{"compound": "CuInTe2", "space_group": "I-42d", "method": "PBEsol+D3", "average volume per atom [Å^3/atom]": 29.4, "experiment": "volume = 29.33 Å³/atom (diffraction)"}
{"compound": "I1 Ni2 P1", "space_group": "Pmn2₁", "method": "MACE-MPA-0 (machine-learned potential)", "ΔEf [eV per atom]": -0.18}
{"compound": "Ge4 N8 Si1 Sn1", "space_group": "C2/m", "system": "neutral Si antisite on the Ge site (Si_Ge) (6-fold site), 28-atom supercell, elemental reference states", "method": "SevenNet-0 (machine-learned potential)", "defect formation energy [eV]": -1.98}
{"compound": "ZrSSe", "space_group": "C2/m", "method": "PET-OMAD-S+D3(BJ) (machine-learned potential)", "average volume per atom [Å^3/atom]": 21.6}
{"compound": "Ge1 In1 O7 Sc1 Si1", "space_group": "P1", "method": "GGA-PBEsol", "crystal density [g/cm³]": 4.607, "⟨dNN⟩ [Å]": 1.757, "length of lattice vector a [Å]": 4.829, "unit-cell parameter b [Å]": 5.437, "unit-cell parameter c [Å]": 5.441, "mean separation ⟨d⟩ between silicon and its 4 closest neighbors [Å]": 1.642}
{"compound": "Hf1 O2", "space_group": "Pbca", "system": "F incorporated on the O sublattice (F_O) (4-fold site), site fraction 1/32", "method": "GGA-PBEsol", "substitutional energy [eV]": 2.07}
{"compound": "As2 Au1 Ba2 Pt1(112̄0) slab", "space_group": "P6̄m2", "system": "8.8-Å-thick slab", "method": "GGA-PBEsol", "surface energy per unit area [J/m2]": 0.80}
{"compound": "Ga1 P1 Se4(100) slab", "space_group": "I4̄", "system": "12.0-Å-thick slab", "method": "HSE06@PBE", "ionization energy [eV]": 6.45}